First-principles data

We ran r2SCAN+D3(BJ) on BaSbTe2F in C2/m and found that its volume is 31 Å³ per atom.
When FeMo2B2 in P4/mbm (+2.4% equibiaxial strain in (110)) is calculated with SevenNet-l3i5 (machine-learned potential), the volume is 11 Å³ per atom. Experimentally, unstrained FeMo2B2 (P4/mbm) has a volume of 10.60 Å³/atom (diffraction).
We ran HSE06+D3 on GaAlTe2 in Cm and found that its volume is 31 Å³ per atom.
We ran MACE-MPA-0 (machine-learned potential) on B2 PdAl in Pm-3m (-0.5% uniaxial strain along [111]) and found that its volume is 14 Å³ per atom.
When ZnTiSc2N in P4/mmm (-1.5% uniaxial strain parallel to [001]) is calculated with DFT (r2SCAN), the volume is 16 Å³ per atom.
When Au2Ni6La4SiGe7 in I-42m is calculated with DFT (r2SCAN), the volume is 18 Å³ per atom.
We ran MACE-MPA-0 (machine-learned potential) on YLi2AsO4 in P2/m and found that its volume is 12 Å³ per atom.
We ran DFT (r2SCAN) on Pb4Rh2Au2CN in I4/mmm and found that its volume is 21 Å³ per atom.